Simulation summary

compound	space group	method	largest local moment [μB]	net magnetization [T]	energy of the lowest non-ferromagnetic order relative to the ferromagnetic state [meV per magnetic atom]	experiment
iron(II) tungstate (FeWO₄)	P-1	r2SCAN+U	3.42	0.00	-6	FeWO4 (P2/c): ordered moment 4.75 μB (for Fe, 30 K, neutron powder diffraction)